Eu3Co2In15 (P4/mbm): calculated and measured properties

### Volume
| source | value | notes |
|---|---|---|
| lab | 24.03 Å³/atom | 293 K, diffraction |
| DFT-r2SCAN | 23.79 Å³/atom | calculated |